Computed values

Formula  Symmetry  Case  Method  Remark  Result  measured
tetragonal HfNbCN  P4/mmm  (001)-plane biaxial strain: +0.5%  PBE  -  density of states within about 0.2 eV of the Fermi level 0.367 states/eV per atom; mean Fermi velocity 7.691 10⁵ m/s; energy relative to the unstrained cell 1.072 meV/atom; mean in-plane stress, positive in tension 3.326 GPa  -
monoclinic Na2CaSnO4  C2/m  (010)-plane biaxial strain: -1.6%  PBEsol  -  longest distance from O to its first shell of neighbours 2.539 Å; strain normal to the (010) plane 0.695 %  -
monoclinic Ca4ScNbSe8  C2/m  cell parameters taken from Sr4ScNbSe8  PBE  -  calculated band gap 0.00 eV  -
zincblende niobium nitride  -  -  PBE  -  volume 13.4 Å³ per atom  NbN (Fm-3m): volume = 10.52 Å³/atom (diffraction)
TiMoTe4  -  ultrathin sheet  rev-vdW-DF2  -  density of states within about 0.2 eV of the Fermi level 0.672 states/eV per atom  -
tetragonal SrSnRhO4  I4mm  -  MACE-MPA-0 (machine-learned potential)  -  energy of formation -1.54 eV per atom  -
orthorhombic SnSi2Ge3  Imm2  uniaxial strain ε = -1% along [001]  r²SCAN  -  energy relative to the unstrained cell 0.799 meV/atom; uniaxial stress, positive in tension -1.004 GPa  -
tetragonal Ca2MgPbGe2  P-4m2  +2.4% biaxial strain in (110), no Poisson relaxation  PBE  doubtful  density of states within about 0.2 eV of the Fermi level 0.182 states/eV per atom  -
hexagonal zirconium carbide  P63mc  -  r²SCAN  -  volume 16.4 Å³ per atom  ZrC (Fm-3m): volume = 12.98 Å³/atom (298 K, diffraction)
cubic NaPbI3  Pm-3m  -  BLYP  -  volume 55.0 Å³ per atom  -
tetragonal Cs2Sn2Cl3Br3  P4mm  uniaxial strain ε = +1.6% along [100]  PBEsol  -  calculated band gap 0.64 eV  unstrained CsSnCl1.5Br1.5 (alloy, Pm-3m): band gap = 2.26 eV (diffuse reflectance)
tetragonal VW  I41/amd  -  PBEsol  -  density of states within about 0.2 eV of the Fermi level 0.909 states/eV per atom  -